Within PBE+D3, orthorhombic Ag5PS4Cl2 in Amm2 (uniaxial strain ε = +2% along [001]) is found to have a computed band gap of 1.39 eV. When unstrained Ag5PS4Cl2 (Amm2) is measured, the optical gap is 2.71 eV (at room temperature, by diffuse reflectance).
Within rVV10, monoclinic BiSb3SeTe5 in Cm ((010) plane strained biaxially by +2.4%, remaining dimensions unchanged) (remark: doubtful: the gap is so narrow that the bands may be crossed or inverted) is found to have a computed band gap of 0.11 eV.
Within AM05, ScNbO4 in Cmmm (+1.2% shear strain between [100] and [001]) is found to have a computed band gap of 1.96 eV. In the lab, unstrained ScNbO4 (monoclinic wolframite-type, P2/c) shows a band gap of 4.8 eV (powder, UV-vis diffuse reflectance).
Within PW91, tetragonal NaZnAs in P4/nmm is found to have a computed band gap of 0.48 eV.
A free-standing 2D crystal of SnGeSb4Te8 (biaxial in-plane strain ε = +1%) was studied in HSE06, where its computed band gap equals 0.69 eV.
Within PBEsol, orthorhombic Hf3SnO8 in Amm2 is found to have a computed band gap of 2.96 eV.
Within PBE, a free-standing 2D crystal of MoSe2 (biaxial in-plane strain ε = -1%) is found to have a computed band gap of 1.56 eV.
Within PBEsol, monoclinic InGaAl4N6 in Cm (biaxially strained by -1.6% in the (100) plane) is found to have a computed band gap of 2.42 eV.
BiP3Se2Te4 in Imm2 was studied in BLYP, where its computed band gap equals 0.00 eV.
hexagonal La2AlAs3 in P-6m2 (external pressure of 1 GPa) was studied in PBE, where its computed band gap equals 0.00 eV.
Within B3LYP, SrPbHf2O6 in P4/mmm is found to have a computed band gap of 4.87 eV.
Within r²SCAN+D4, L10 AgAu in P4/mmm (+2% uniaxial strain along [100]) is found to have a computed band gap of 0.00 eV.
Within GW (G0W0 from PBE), tetragonal HfZrO4 in P-4m2 ((100) plane strained biaxially by +3%, remaining dimensions unchanged) is found to have a computed band gap of 5.78 eV.
Within LDA, orthorhombic GeSi2O6 in C222 (cell parameters taken from SnSi2O6) is found to have a computed band gap of 3.78 eV.
Al3V2As3 in R32 (on the lattice of In3V2As3) was studied in PBEsol, where its computed band gap equals 0.00 eV.
rhombohedral Y2Pt2BiSb in R3m was studied in r²SCAN+rVV10, where its computed band gap equals 0.00 eV.
In3GaSe4 in P3m1 was studied in PBE0@PBE, where its computed band gap equals 1.63 eV.
Within WC, 8H-SiC in P63mc ((10-10) plane strained biaxially by +1.6%, remaining dimensions unchanged) is found to have a computed band gap of 1.52 eV. When unstrained SiC (8H, P63mc) is measured, the band gap is 2.86 eV (indirect, exciton gap).
Within HSE06@PBE, Ga3Al4P2As5 in Cm (-1% biaxial strain in the (010) plane) is found to have a computed band gap of 1.97 eV.
rhombohedral Ag4Se3 in R-3m was studied in r2SCAN, where its computed band gap equals 0.00 eV.
Within HSE06@PBE, a free-standing 2D crystal of InSe (biaxial in-plane strain ε = +0.75%) is found to have a computed band gap of 1.87 eV.
Ti2PdCu in Pmm2 (on the lattice of Ti2PdAu) was studied in LDA, where its computed band gap equals 0.00 eV.
Within HSE06@PBE, cubic Al3GaP4 in P-43m is found to have a computed band gap of 2.31 eV.
Within PW91, W3Mo4 in R3m (+1.5% uniaxial strain along [0001]) is found to have a computed band gap of 0.00 eV.
Within WC, wurtzite BeTe is found to have a computed band gap of 2.11 eV. When BeTe (zincblende, F-43m) is measured, the band gap is 2.7 eV.
Within PBEsol+U, trigonal SnSiO4 in P-3m1 is found to have a computed band gap of 1.40 eV.
Within PBE, cubic Na2WSe4 in Fd-3m is found to have a computed band gap of 1.26 eV.
cubic CuRh2Se4 in Fd-3m (external pressure of 10 GPa) was studied in r2SCAN, where its computed band gap equals 0.00 eV. In experiments on CuRh2Se4 (Fd-3m) at ambient pressure, the band gap is 0 eV (a metal, no gap).
monoclinic Si2GeSn in Cm (+5.4% [010]/[100] shear strain) was studied in vdW-DF2, where its computed band gap equals 0.00 eV.
α-CsPbI3 in Pm-3m (at 3 GPa) was studied in PBE, where its computed band gap equals 0.99 eV.
Ga2AlP2Sb in P3m1 (on the lattice of Ga2AlAs2Sb) was studied in HSE06, where its computed band gap equals 0.49 eV.
Within HSE06@PBE, hexagonal Ga2TeSe in P-6m2 (uniaxial strain ε = -1.6% along [1-100]) is found to have a computed band gap of 0.89 eV. Measurements on GaTe0.5Se0.5 (alloy, monoclinic, C2/m) find a band gap of 1.8 eV (nanostructure, photoluminescence).